Computed values

formula  symmetry  system  functional  mean atomic volume [Å^3/atom]  experiment
Mg2Zr2AgPdIn2  P-4m2  -  SevenNet-l3i5 (machine-learned potential)  20.3  -
orthorhombic calcium cadmium telluride Ca2CdTe3  Immm, orthorhombic  -  PET-OMAD-S (machine-learned potential)  29.9  -
orthorhombic palladium phosphide Pd5P  Cmme, orthorhombic  -  r²SCAN  14.8  -
cubic barium tantalum oxide BaTaO3  Pm-3m, cubic  -  PBEsol  13.5  -
rhombohedral zinc tin sulfide Zn4SnS5  R-3m, rhombohedral  -  r²SCAN  17.7  -
orthorhombic Nb2Ni intermetallic  Fmmm, orthorhombic  Fmmm order  optPBE-vdW  15.7  -
trigonal HfV8Mo2W intermetallic  P3m1, trigonal  -  r²SCAN  14.6  -
tetragonal barium zirconium nitride BaZrN2  I-42d, tetragonal  -  PET-MAD-S 1.6 (machine-learned potential)  19.3  -
wakefieldite (VYO4)  -  -  r²SCAN  13.3  volume 13.28 Å³/atom (diffraction)
tetragonal bismuth manganese aluminum oxide Bi2MnAlO6  P4/mmm, tetragonal  -  PBEsol  10.9  -
Mn2Au3  I4/mmm  +3% biaxial strain in the (001) plane  PBEsol  16.4  -
monoclinic C5H5F3GaN  P2_1/c, monoclinic  -  HSE06+D3(BJ)  10.9  -